{"compound": "InGa2P3", "space_group": "#44", "system": "at 4 GPa", "method": "DFT (LDA)", "volume [Å³/atom]": 20.4}
{"compound": "bcc strontium", "system": "+0.8% biaxial strain in the (001) plane", "method": "DFT-PBEsol", "volume [Å³/atom]": 51.3, "expt.": "unstrained Sr (Fm-3m): volume = 56.32 Å³/atom (diffraction)"}